r2SCAN meta-GGA gives Cd₂ZnTe₂Se (space group Cmc2₁) a volume of 30.6 Å³ per atom. r²SCAN+rVV10 predicts that CsTmHgS₃ (space group Cmcm) has a volume of 27.5 Å³ per atom. r²SCAN+rVV10 predicts that ScRuH₃ (space group Pm3̄m) has a volume of 8.6 Å³ per atom. r2SCAN meta-GGA predicts that K₂Au₃Pb (space group Pmma) has a volume of 28.8 Å³ per atom. r2SCAN meta-GGA gives ScAl₇Ta₁₆O₄₈ (space group Fmmm) a volume of 10.8 Å³ per atom. r²SCAN+D4 predicts that AsTe₂ (space group C2/m) has a volume of 29.7 Å³ per atom. r2SCAN meta-GGA gives La₂Th₂C₃ (space group R3̄m) a volume of 23.5 Å³ per atom. r2SCAN meta-GGA predicts that Zr₄Zn₂S (space group Fd3̄m) has a volume of 19.6 Å³ per atom. r²SCAN+U predicts that Li₃FeO₃ (space group Pnma) has a volume of 9.9 Å³ per atom. vdW-DF3-opt2 gives Bi₂AsS₂ (space group C2/m) a volume of 25.6 Å³ per atom. r2SCAN meta-GGA gives Hf₂ZrAlN (space group Cmcm) a volume of 16.9 Å³ per atom. r²SCANh gives Cu18Sc17VO36 (space group P-3m1) a volume of 12.6 Å³ per atom. r2SCAN meta-GGA predicts that stannite Cu2ZnSiTe4 (space group I-42m) has a volume of 26.6 Å³ per atom. r2SCAN meta-GGA predicts that sodalite-type Sr₄Al₆WO₁₆ (space group I4̄3m) has a volume of 16.0 Å³ per atom. When it is measured, the volume is 15.48 Å³/atom (diffraction). r2SCAN meta-GGA gives Nb₃Sb₂Te₅ (space group P4₂/mnm) a volume of 24.2 Å³ per atom. r2SCAN meta-GGA gives CeMn₂Si₂ (space group I4/mmm) a volume of 17.8 Å³ per atom.